formula  symmetry  system  theory  remark  result  measured
triclinic BaCaP2Te3Se3  P1, triclinic  -  PET-MAD-S 1.6+D3(BJ) (machine-learned potential)  -  atomic volume 30.1 Å3/atom  -
monoclinic intermetallic FePt4Ni2Pd  Pm, monoclinic  -  EAM (force field)  -  atomic volume 13.3 Å3/atom  -
Ti2CoCuAl4  R-3m  +1% biaxial strain in the (11-20) plane, other dimensions held  r2SCAN meta-GGA  -  average nearest-neighbor distance ⟨dNN⟩ 2.528 Å; minimum distance from Cu to its nearest neighbors 2.728 Å; longest Cu bond length in the first coordination shell 2.932 Å  -
HfCoSi  Pnma  -1% biaxial strain in the (010) plane  MACE-MPA-0 (machine-learned potential)  -  strain energy Es 2.343 meV per atom; half-trace of the in-plane stress tensor (compression negative) -2.635 GPa  -
tetragonal intermetallic NiPdAuZn3  I4/mmm, tetragonal  -  HSE06 hybrid DFT  -  calculated bandgap 0.00 eV  -
monoclinic NbW3Ni4Ge4 (niobium tungsten nickel germanide)  Pm, monoclinic  biaxially strained by +0.75% in the (001) plane  SevenNet-l3i5 (machine-learned potential)  -  atomic volume 14.0 Å3/atom  -
tetragonal intermetallic Ti8Rh  I4/mmm, tetragonal  -  r2SCAN meta-GGA  -  atomic volume 16.4 Å3/atom  -
Sc4Ag2CuAl  R-3m  -  PET-OMat-S (machine-learned potential)  without LO-TO splitting  highest Γ-point phonon frequency 273 cm⁻¹  -
orthorhombic ZrMoWN3 (zirconium molybdenum tungsten nitride)  Imm2, orthorhombic  in the unit cell of ZrMoCrN3  DFT (PBEsol)  -  DOS near EF (about ±0.2 eV) 0.476 states/eV per atom  -
orthorhombic intermetallic BaMgAu2Zn  F222, orthorhombic  chemically ordered, F222  PET-OMat-S (machine-learned potential)  -  bulk modulus B0 47 GPa  -
orthorhombic UWB4 (uranium tungsten boride)  Cmmm, orthorhombic  biaxially strained by +2% in the (001) plane  DFT (PBEsol)  doubtful  net magnetic moment μ 0.12 μB per atom  -
cubic intermetallic TaAu3  Fm-3m, cubic  -  HISS  -  atomic volume 17.1 Å3/atom  -
MgCdCl2  P63/mmc  -  HSE06 hybrid DFT  doubtful: it includes the strain energy of another functional's geometry  structural energy difference relative to the R-3m form -0.05 meV per atom  -
orthorhombic intermetallic ZrAu3  Pmmn, orthorhombic  biaxially strained by +3% in the (010) plane  HSE06 hybrid DFT  -  atomic volume 18.7 Å3/atom  -
rhombohedral intermetallic PtCo3Ni  R3m, rhombohedral  uniaxial strain ∥ [010]: +1.5%  DFT (PBEsol)  -  atomic volume 11.7 Å3/atom  -
tetragonal ordered Cr2Al0.5Ga0.5  P4/nmm, tetragonal  -  PBEsol+DMFT  -  largest long-lived d-shell local moment in the paramagnetic state 0.304 μ_B; largest instantaneous d-shell magnetic moment 1.967 μ_B; mass enhancement factor 1.343  -
hexagonal lutetium monotelluride  P-6m2, hexagonal  in the unit cell of HfTe  DFT (PBEsol)  -  DOS near EF (about ±0.2 eV) 0.890 states/eV per atom; mean magnitude of the group velocity on the Fermi surface 4.033 10⁵ m/s  -
tetragonal Pb2AlTaO6 (lead aluminum tantalum oxide)  P4/mmm, tetragonal  in the unit cell of Pb2FeTaO6  evGW@r²SCAN  -  energy at which optical absorption first reaches 10 per micrometre 4.917 eV; reflectance at 589 nm 16.09 %; n(589 nm) 2.340; extinction coefficient at 589 nm 0.000; n(193 nm) 3.299; extinction coefficient at 193 nm 1.726  -
monoclinic P4SO6  P21/c, monoclinic  external pressure of 3 GPa  HSE06+D3(BJ)  without LO-TO splitting  highest Γ-point phonon frequency 1020 cm⁻¹  -
tetragonal Ba2LuWO6 (barium lutetium tungsten oxide)  I4/mmm, tetragonal  -  r2SCAN meta-GGA  -  cell length a 5.896 Å; lattice parameter c 8.342 Å; density 8.353 g cm⁻³; average nearest-neighbor distance ⟨dNN⟩ 2.190 Å  -
orthorhombic TiZnCu2S2Se2  Ama2, orthorhombic  -  PET-OMat-S (machine-learned potential)  -  transverse wave speed cT in a polycrystalline solid 1.934 km/s; Debye temperature (elastic) 236.0 K  -
tetragonal BaSr2Ti3O9 (barium strontium titanium oxide)  P4/mmm, tetragonal  biaxially strained by -0.5% in the (100) plane  HSE06 hybrid DFT  -  calculated bandgap 3.18 eV  -
BiS  P-3m1  -  r²SCAN+D3(BJ)  -  atomic volume 27.6 Å3/atom  -
orthorhombic Al2In3P3Sb2  Imm2, orthorhombic  -  r2SCAN meta-GGA  -  cell length a 4.243 Å; cell length b 4.244 Å; lattice parameter c 29.90 Å; density 4.533 g cm⁻³; average nearest-neighbor distance ⟨dNN⟩ 2.552 Å; minimum distance from Al to its nearest neighbors 2.436 Å  -
monoclinic Ga4InP4Sb  Cm, monoclinic  -  r2SCAN meta-GGA  -  atomic volume 22.8 Å3/atom  -
rhombohedral La2MgSiO6  R-3, rhombohedral  -  MACE-MPA-0 (machine-learned potential)  -  heat of formation -3.30 eV/atom  -
orthorhombic selenium  C2221, orthorhombic  uniaxial strain ∥ [010]: -2%  GW (G₀W₀@r²SCAN)  -  calculated smallest valence-to-conduction band gap at the same k-point 2.141 eV  unstrained Se (P3221): smallest direct gap 1.95 eV (at an unstated temperature)
trigonal LaGeNbO6  P-31c, trigonal  -  DFT (PBEsol)  -  bulk modulus B0 148 GPa  -
CuTlTe2  P-4m2  -  BEEF-vdW  -  atomic volume 33.8 Å3/atom  -
Sr2TeCl2  R-3m  -  rev-vdW-DF2  -  mh* (harmonic average over directions) 0.676 m_0; Voigt–Reuss–Hill shear modulus 9.79 GPa; VRH-averaged elastic modulus E 24.99 GPa; elastic stiffness c11 51.48 GPa; elastic stiffness c12 14.85 GPa  -
Sc2VAsO8  I-4  -  CHGNet 0.3.0 (machine-learned potential)  -  Voigt–Reuss–Hill shear modulus 46.76 GPa; VRH-averaged elastic modulus E 127.3 GPa; elastic stiffness c11 275.5 GPa; elastic stiffness c12 138.6 GPa; elastic stiffness c13 101.7 GPa; elastic stiffness c33 183.1 GPa  -
monoclinic nickel thiophosphate  C2/m, monoclinic  +3% [100] uniaxial strain, lateral dimensions fixed  r²SCAN+rVV10  -  mh* (harmonic average over directions) 0.998 m_0; largest local spin magnetic moment μ_spin 1.375 μ_B; strain energy Es 7.274 meV per atom; uniaxial stress σ (positive in tension) 4.226 GPa  unstrained NiPS3 (monoclinic layered honeycomb, C2/m): ordered moment 1.05 μB (for Ni, quoted from earlier experiment)